DFT results

formula; space group; system; functional; remark; computed band gap [eV]; lab value
dimorphite (tetraarsenic trisulfide); -; -1% (001) biaxial strain; mBEEF; doubtful: the cell may not be fully relaxed; 2.53; -
scheelite hafnium germanate; -; -; DFT-HSE06; -; 6.26; -
Fe14CoNi; I4/mmm; -1% (001) biaxial strain; DFT-r2SCAN; -; 0.00; -
Cd3Mg2Te5; R3m; -; DFT-r2SCAN; -; 1.59; Cd0.6Mg0.4Te (alloy, F-43m): band gap = 2.35 eV (film, 5 K)
Hf3GaC; Cmcm; -; DFT-PBEsol; -; 0.00; -
Ba3ZnSe4; R-3c; uniaxially strained by +1.6% along [0001]; B1WC; -; 2.67; -
Hf3Zr3PdSb2; P-62m; +1.5% (0001) biaxial strain; PBEsol+DMFT; -; 0.00; -
ordered Cd0.75Zn0.25S0.25Se0.75; P3m1; uniaxially strained by +0.75% along [1-100]; DFT-HSE06; -; 1.55; -